Calculated properties

At the r2SCAN+SOC level, a neutral Ga vacancy defect (VGa) (site 4 of 4) in Ga2Al2N3As [Cm] (simulation box of 32 atoms) shows a DOS within ~0.4 eV of EF of 0.074 states/eV per atom. At the r²SCAN level, Zr substituting for Ti (site 2 of 3) in Ti5MoCo4 [P4/mmm] (1 in 20) shows a unit-cell edge length a of 3.042 Å, a cell parameter along the c axis of 14.70 Å, an average distance from the dopant site to its 14 nearest neighbors of 2.803 Å and a ΔV_atom/V_atom of 1.119 %. At the HSE06 level, substitutional Li on the Bi site (LiBi) in bismuth oxytelluride (Bi2O2Te) [I4/mmm] (site fraction 1/10) shows a DOS within ~0.4 eV of EF of 0.190 states/eV per atom. According to PBEsol, a (100)-oriented surface of Cs2IrFCl5 [I4mm] (10.7 Å slab) has a work function Φ of 5.85 eV. According to r²SCAN, substitutional Pb on the As site (PbAs) in filled skutterudite LaRu4As12 (site fraction 1/24) has a unit-cell edge length a of 8.600 Å, an average distance from the dopant site to its 4 nearest neighbors of 2.705 Å and a ΔV_atom/V_atom of 1.958 %. At the HSE06 level, substitutional C on the O site (CO) (3-fold site) in lakargiite (calcium zirconate) (site fraction 1/24) shows a substitution energy E_sub of 9.18 eV. According to r²SCAN, substitutional Co on the Au site (CoAu) (site 4 of 4) in Au9CuIn2 [P4/mmm] (site fraction 1/18) has a substitution energy E_sub of 0.58 eV. According to GFN1-xTB (tight binding), Al3GaP3Sb [Amm2] has a modulus of rigidity (Hill average) of 32.54 GPa, a Young's modulus (Voigt–Reuss–Hill average) of 84.46 GPa, a highest Γ-point phonon frequency of the simulation cell of 383.7 cm^-1, a polycrystalline Poisson's ratio ν (Hill average) of 0.298, an empirically estimated Vickers hardness of 4.914 GPa and a polycrystalline longitudinal sound velocity of 5.787 km/s. According to r2SCAN+D3(BJ)-ATM, substitutional Mg on the Nb site (MgNb) (site 2 of 2) in monoclinic niobium ditelluride (site fraction 1/9) (remark: doubtful: it includes the strain energy of another functional's geometry) has a substitution energy E_sub of 0.97 eV. At the PBEsol level, Pt substituting for Ir in Ca2IrNiO6 [C2/m] (1 in 4) (remark: doubtful) shows a substitution energy E_sub of 0.85 eV. At the r²SCAN level, substitutional Co on the Au site (CoAu) in BaLaAuTe3 [Cmcm] (site fraction 1/6) shows a total magnetic moment per cell of 2 μ_B and a highest spin moment of any atom of 1.923 μ_B. According to optB88-vdW, a (001)-oriented surface of Y2SiS [I41/amd] (11.3 Å slab) (remark: doubtful: it includes the strain energy of another functional's geometry) has an E_surf of 0.94 J m-2. According to r²SCAN, Cd3Zn3S2Se4 [Cm] has a unit-cell edge length a of 15.22 Å, a lattice parameter b of 4.097 Å and a cell parameter along the c axis of 9.800 Å. According to HISS, a free-standing 2D crystal of Hf3SnSe8 [P2/m] (2-layer stack) has a calculated bandgap energy of 0.87 eV. At the r²SCAN level, substitutional Sb on the Zn site (SbZn) in AgZnBi [C2/m] (site fraction 1/8) shows a unit-cell edge length a of 8.139 Å, a lattice parameter b of 4.619 Å, a cell parameter along the c axis of 8.381 Å, an average distance from the dopant site to its 8 nearest neighbors of 2.988 Å and a ΔV_atom/V_atom of 3.315 %. At the HSEsol level, a (110)-oriented surface of CoSn4 [Ccce] (8.2 Å slab) shows a calculated bandgap energy of 0.00 eV. According to BEEF-vdW, a neutral C interstitial (C_i) in In3Te [R-3m] (simulation box of 28 atoms) has a DOS within ~0.4 eV of EF of 0.381 states/eV per atom. According to PBEsol+DMFT, the (110) surface of Co2PdNi2 [I4/mmm] (3.6 Å film) has a calculated bandgap energy of 0.00 eV. According to HSE06, a (110)-oriented surface of Li2CaI4 [C2/m] (17.3 Å slab) has a calculated bandgap energy of 4.96 eV. At the optB88-vdW level, substitutional As on the Sn site (AsSn) in Sn2TiO4 [P42/mbc] (site fraction 1/8) shows a calculated maximum bandgap in the neighbourhood of the Fermi energy of 0.903 eV and a calculated E_LUMO − E_HOMO of 0.000 eV. In the lab, Sn2TiO4 (P42/mbc) shows an optical gap of 1.5 eV (roughly, the onset of the photovoltage, at an unstated temperature, by surface photovoltage spectroscopy, on a powder). According to PBEsol, a (110)-oriented slab of Ba2AuP (around 8 Å in thickness, indices relative to the ordered structure's axes, outermost P exchanged for Bi) has a vertical distance between the top and bottom atoms of 6.024 Å and a shortest interatomic distance between a substituted site and the remainder of the film of 3.415 Å. According to PBEsol, Au substituting for Sn in RuSn2 [I4/mcm] (1 in 16) has a substitution energy E_sub of 0.93 eV. According to HSE06, a neutral Si-on-Au antisite defect (SiAu) (5-fold site) in YAu2Al4Si [P4/nmm] (simulation box of 32 atoms) has a DOS within ~0.4 eV of EF of 0.234 states/eV per atom. According to BEEF-vdW, the (110) surface of FeCo4Ni8 [C2/m] (9.5 Å film) has a total magnetic moment per atom of 1.14 μ_B/atom. According to PBEsol, substitutional Fe on the Co site (FeCo) (next to 2 Co, 6 Ni and 4 Pt) in Co3Pt2Ni3 [P-4m2] (site fraction 1/12) has a unit-cell edge length a of 3.620 Å, a cell parameter along the c axis of 7.166 Å, an average distance from the dopant site to its 12 nearest neighbors of 2.558 Å and a ΔV_atom/V_atom of 0.208 %. According to r2SCAN+D4, Li2Ba2PSb [P-6m2] has an orientationally averaged effective hole mass (harmonic average) of 0.330 m₀. At the HSE06 level, substitutional Si on the Ga site (SiGa) (next to 7 Ga, 6 Ni and 1 Sc) in ScNi5Ga7 [Imm2] (7.14% Si-doped) (remark: doubtful: the average over energy may be far from the value at the Fermi level itself, and can even change the other way) shows a DOS within ~0.4 eV of EF of 0.323 states/eV per atom. At the LDA level, Rb2MoCl4Br2 [I4/mmm] shows a DOS within ~0.4 eV of EF of 0.428 states/eV per atom, a spin polarization around the Fermi energy of 98.60 % and a highest spin moment of any atom of 1.812 μ_B. According to PBEsol, Cl substituting for O (4-fold site) in RbScSe2O6 [P63mc] (1 in 24) has a substitution energy E_sub of 1.83 eV. According to PET-OMat-S (machine-learned potential), a neutral La vacancy (next to 4 Ag, 8 La and 1 Sr) in SrLa2Ag [P4mm] (32-atom cell, from the pure elements) has an E_f of 1.13 eV. According to r²SCAN, BaSrAg2Zn2 [P-3m1] has a ΔEf of -0.26 eV atom⁻¹. According to HISS, the (10-10) surface of NaYTl2Cl6 [R-3] (8.7 Å film) has an IP of 7.42 eV.